Crystal  Symmetry  Case  experimental value  Theory  Remark  Result
rhombohedral CdSnBr6  R-3, rhombohedral  -  -  DFT (PBEsol)  -  lowest photon energy hν with α ≥ 10 μm⁻¹ 1.835 eV; reflectance R at λ = 589 nm 23.43 %; real part of the complex refractive index at 589 nm 2.594; 589 nm extinction coefficient 0.797; real part of the complex refractive index at 193 nm 1.871; 193 nm extinction coefficient 1.326
rhombohedral Pb4GeS2Se3  R-3m, rhombohedral  -  -  optB88-vdW  -  theoretical bandgap 0.46 eV
cubic Laves phase ZrW2  -  -  volume 18.51 Å³/atom (diffraction)  DFT (PBEsol)  -  mean atomic volume 18.2 Å³/atom
full-Heusler TiFe2Ge  -  -  -  SevenNet-0 (machine-learned potential)  -  mean atomic volume 12.2 Å³/atom
rhombohedral Fe8Al3  R-3m, rhombohedral  ferromagnetic order  -  DFT (PBEsol)  -  mean atomic volume 11.6 Å³/atom
Cd2SiTe4  I-42m  -  -  DFT (r2SCAN)  -  orientationally averaged effective hole mass (harmonic average) 0.510 m₀; Voigt–Reuss–Hill shear modulus 12.58 GPa; Hill Young's modulus EH 32.54 GPa; C11 41.18 GPa; C12 13.87 GPa
monoclinic Ba4Sn3Ge9  Cm, monoclinic  -1.6% strain applied along the [001] axis  -  HSE03  -  average DOS within approximately ±0.4 eV of the Fermi level 0.366 states/eV per atom
ScInS2  R3m  at 2 GPa  -  hybrid DFT (HSE06)  -  theoretical bandgap 0.72 eV
hexagonal PbTiTeO6  P-6c2, hexagonal  -  -  DFT (r2SCAN)  -  bulk modulus B0 107 GPa
monoclinic perchlorobenzene  P2_1/c, monoclinic  -  -  rVV10  -  mean atomic volume 18.2 Å³/atom
palmierite-type Ba3Nb2O8  R-3m, rhombohedral  pressurized to 1.5 GPa  Ba3Nb2O8 (R-3m) at ambient pressure: volume 17.29 Å³/atom (diffraction)  DFT (PBEsol)  -  mean atomic volume 16.6 Å³/atom
triclinic CH6N3O4Re  P-1, triclinic  pressurized to 6 GPa  -  rVV10  -  lowest photon energy hν with α ≥ 10 μm⁻¹ 3.901 eV; reflectance R at λ = 589 nm 14.34 %; real part of the complex refractive index at 589 nm 2.219; 589 nm extinction coefficient 0.000; real part of the complex refractive index at 193 nm 2.081; 193 nm extinction coefficient 1.079
cubic MgZnPt6  Fm-3m, cubic  ε_biax = -2.4% in the (111) plane  -  BEEF-vdW  -  mean atomic volume 15.2 Å³/atom
trigonal Y2ZrP3  P-3m1, trigonal  -  -  AM05  doubtful: it includes the strain energy of another functional's geometry  ΔEf -1.61 eV per atom
Al4NP2As  Pmm2  -  -  GFN1-xTB (tight binding)  -  Debye temperature from elastic constants 423.6 K
FeCo4Pt  P6/mmm  +4.5% shear strain between [0001] and [11-20]  -  hybrid DFT (HSE06)  -  average DOS within approximately ±0.2 eV of the Fermi level 0.311 states/eV per atom; electron spin polarization in an energy window around EF -30.09 %; maximum local spin moment 3.334 Bohr magnetons